Task: estimate the Stillinger-Weber (force field) result for CdHg6S7 [R3m, No. 160].
Answer: Hill shear modulus 26.31 GPa, Hill-averaged Young's modulus 69.84 GPa, elastic stiffness c11 105.8 GPa, elastic stiffness c12 49.75 GPa, elastic stiffness c13 46.55 GPa and elastic stiffness c33 109.9 GPa

Q: What does r2SCAN give for InVO4 (indium orthovanadate) [F-43m, No. 216]?
A: The volume is 26.3 Å^3/atom.
When InVO4 (Cmcm) is measured, the volume is 13.53 Å³/atom (diffraction).

Q: What does PBEsol+DMFT give for HfCo2ZnGe2 [P-3m1, No. 164]?
A: The calculated VBM–CBM gap is 0.00 eV.

Task: estimate the PBEsol result for SrMg4O5 [C2/m].
Answer: static dielectric constant ε0 13.7

Q: What does rVV10 give for HfZrTiTe3S3 [P1, No. 1]?
A: The volume is 26.7 Å^3/atom.

Task: estimate the PET-OMat-S (machine-learned potential) result for Ga7NAs6 [R3, No. 146].
Answer: Hill shear modulus 43.25 GPa, Hill-averaged Young's modulus 106.7 GPa, elastic stiffness c11 130.9 GPa, elastic stiffness c12 36.98 GPa, elastic stiffness c13 29.96 GPa and elastic stiffness c33 144.2 GPa

Task: estimate the MACE-MPA-0+D3(BJ) (machine-learned potential) result for CsScS2 [P63/mmc, No. 194] (remark: without LO-TO splitting).
Answer: highest optical phonon frequency at Γ 376 cm-1

Task: estimate the MACE-MPA-0 (machine-learned potential) result for Ti6Nb4CoPd [I4/mmm, No. 139] (+1.5% biaxial strain in the (110) plane) (remark: without LO-TO splitting).
Answer: highest optical phonon frequency at Γ 238 cm-1